Computed values

Ni4Al5 (I4/mmm), (001) surface, no spin by r2SCAN -> WF 3.87 eV
wolframite-type TaScO4 (P2/c) by HSE06 -> average volume per atom 11.6 Å^3/atom
Tc6Ca5O24 (C2) by HSE06 -> crystallographic density Dx 4.05 g/cm³, formation energy ΔEcp relative to the most competing phases 45 meV atom⁻¹
ScPb5KO12 (Pnma) by HSE06 -> calculated band gap 1.70 eV
W4Ti (I4/mmm) by r2SCAN -> average volume per atom 15.9 Å^3/atom
NbZr3O (Pm-3m) by r2SCAN -> shear modulus G 65 GPa, elastic modulus 170 GPa
Cd8GaP15 (P1) by r2SCANh -> enthalpy of formation -0.16 eV per atom
LiMg2O2H2F3 (P3m1) by r2SCAN+rVV10 -> energy separation to the next conduction band at the CBM 1.55 eV, smallest separation ΔE_min to the next band for near-edge hole states 0.00 eV, mh* along the lightest direction 2.88 m_e, energy separation between the VBM and the opposite-spin valence band edge 0.00 eV, splitting between the top two valence bands at the VBM 0.00 eV
In4GaSbAs4 (I-4) by HSE06 -> average volume per atom 28.4 Å^3/atom
AgGePH3Br3 (Cc) by HSE06 -> calculated band gap 3.32 eV
AlTc7Nb6(4-3-11) surface (R-3) by r2SCAN -> surface energy σ 3.10 J m⁻²
Os3GdNaSi3 (P4/nmm) by BEEF-vdW (remark: the magnetic order is undecided) -> largest atom-resolved magnetic moment 6.93 Bohr magnetons, magnetization 0.00 T, Fermi-level spin polarization magnitude 0.00 %, min(E_non-FM) − EFM -4 meV per magnetic atom
Cr22VReO72 (Pm) by r2SCAN+rVV10 -> average volume per atom 13.7 Å^3/atom
InBO3 (Cmcm) by r2SCAN+rVV10 -> enthalpy of formation -2.28 eV per atom
Ba2ScZr2N3 (P4/nmm) by r2SCAN (remark: the magnetic order is undecided) -> net magnetic moment μ 0.07 Bohr magnetons per atom
TaCu15Y7LiO32 (P1) by r2SCAN+U -> enthalpy of formation -1.96 eV per atom
Sn4RhY5(115) surface (Cmcm) by r2SCAN -> WF 3.84 eV
VScO4 (C2/m) by r2SCAN+rVV10 -> enthalpy of formation -3.10 eV per atom
2H-NiSrO3 by HSE06 -> calculated band gap 3.03 eV
HgF2·H2O (P21/c) by r2SCAN+rVV10 -> formation energy ΔEcp relative to the most competing phases 33 meV atom⁻¹
Ta2Y5N5 (I4/mmm), O in dilute solid solution by r2SCAN -> solution energy of O on the N site -6.89 eV, enthalpy of solution of O substituting for N at the solubility limit 0.05 eV, volume change per O atom substituting for N -3.1 Å^3
Pt5ThSi(111) surface (P4/mmm) by r2SCAN -> WF 4.32 eV
InMgSc6 (Fm-3m) by r2SCAN (remark: the magnetic order is undecided) -> largest atom-resolved magnetic moment 0.63 Bohr magnetons, magnetization 0.00 T, Fermi-level spin polarization magnitude 0.00 %, min(E_non-FM) − EFM -1.9 meV per magnetic atom
ScLuGdH3O3 (Imm2) by HSE06 -> average volume per atom 11.3 Å^3/atom
LaNiZn (Pnma), (101) surface by RPBE (remark: on (101), next to La, Ni and Zn) -> dissociative adsorption barrier of gas-phase N2 (RPBE) 0.12 eV, dissociation barrier of adsorbed N2 (RPBE) 0.63 eV, transition-state energy ETS for dissociative adsorption of N2 with the RPBE functional 0.12 eV, E_ads(dissociated N2, adjacent fragments, RPBE) -1.69 eV
FeSc2Si (F-43m) by r2SCAN+rVV10 -> crystallographic density Dx 4.73 g/cm³, formation energy ΔEcp relative to the most competing phases 413 meV atom⁻¹, cohesive energy per atom 4.73 eV per atom
In3Ba12O4(110) surface (Im-3) by r2SCAN (remark: on the first side of (110), next to Ba) -> r2SCAN transition-state energy for H2 dissociation -0.06 eV
Hf2BN (P-6m2) by r2SCAN -> crystallographic density Dx 12.80 g/cm³, formation energy ΔEcp relative to the most competing phases 41 meV atom⁻¹, cohesive energy per atom 7.29 eV per atom, density of states at the Fermi energy 0.32 per eV per atom
Pd2Ir6B8Br3(001) surface (P-1) by r2SCAN -> WF 5.68 eV
CsAlO2 (Fd-3m) by r2SCAN -> average volume per atom 16.8 Å^3/atom; vs observed: volume = 16.60 Å³/atom (diffraction)
InSbO2F4 (P2/c) by HSE06 -> calculated direct band gap 3.33 eV, calculated electronic band gap Eg with SOC included 3.33 eV
Cs2CaSnBr6 (P21/c), interstitial H by the study of a defect (r2SCAN+rVV10, against HSE06's band edges) -> energy of formation of the defect with the Fermi energy at the gap centre, in the growth limit that favours it 1.41 eV, ΔE_form(H_i, q = +1) at the VBM 1.42 eV